Crystal, Symmetry, Theory, Remark, Result, measured
Heusler PbPd2Y, -, DFT-r2SCAN, -, phonon cutoff frequency 162 cm^-1; average phonon frequency ⟨ω⟩ 89 cm^-1; Debye temperature from the mean lattice vibrational frequency 171 K; largest phonon band gap 35 cm^-1; zero-point energy correction 16.6 meV atom⁻¹; constant-volume specific heat capacity at 298 K 0.192 J g⁻¹ K⁻¹, "Debye temperature = 173 K (calorimetric, low-temperature Cp/T analysis)"
LaVO4, P21/c, DFT-r2SCAN, -, phonon cutoff frequency 947 cm^-1; highest longitudinal-optic mode frequency at the Brillouin zone centre 943 cm^-1; average phonon frequency ⟨ω⟩ 370 cm^-1; Debye temperature from the mean lattice vibrational frequency 710 K; largest phonon band gap 281 cm^-1; zero-point energy correction 68.8 meV atom⁻¹, -
β-silylpotassium, -, DFT-r2SCAN, -, phonon cutoff frequency 2000 cm^-1; average phonon frequency ⟨ω⟩ 710 cm^-1; Debye temperature from the mean lattice vibrational frequency 1363 K; largest phonon band gap 856 cm^-1; zero-point energy correction 132.1 meV atom⁻¹; constant-volume specific heat capacity at 298 K 1.02 J g⁻¹ K⁻¹, -
Rb2PdC2, P-3m1, DFT-r2SCAN, -, phonon cutoff frequency 1863 cm^-1; average phonon frequency ⟨ω⟩ 295 cm^-1; Debye temperature from the mean lattice vibrational frequency 566 K; largest phonon band gap 1267 cm^-1; zero-point energy correction 54.8 meV atom⁻¹; constant-volume specific heat capacity at 298 K 0.350 J g⁻¹ K⁻¹, -
sodium yttrium oxide, No. 15, DFT-r2SCAN, -, phonon cutoff frequency 601 cm^-1; highest longitudinal-optic mode frequency at the Brillouin zone centre 601 cm^-1; average phonon frequency ⟨ω⟩ 287 cm^-1; Debye temperature from the mean lattice vibrational frequency 550 K; largest phonon band gap 0 cm^-1; zero-point energy correction 53.3 meV atom⁻¹, -
CuO8V3, No. 2, DFT-r2SCAN, -, phonon cutoff frequency 988 cm^-1; highest longitudinal-optic mode frequency at the Brillouin zone centre 988 cm^-1; average phonon frequency ⟨ω⟩ 394 cm^-1; Debye temperature from the mean lattice vibrational frequency 756 K; largest phonon band gap 70 cm^-1; zero-point energy correction 73.3 meV atom⁻¹, -
BiLaOZn, No. 129, DFT-r2SCAN, "may be too low, without LO-TO splitting", phonon cutoff frequency 472 cm^-1, -
Mg2NiO3, P-3m1, r2SCAN+U, -, phonon cutoff frequency 696 cm^-1; highest longitudinal-optic mode frequency at the Brillouin zone centre 680 cm^-1; average phonon frequency ⟨ω⟩ 376 cm^-1; Debye temperature from the mean lattice vibrational frequency 722 K; largest phonon band gap 0 cm^-1; zero-point energy correction 70.0 meV atom⁻¹, -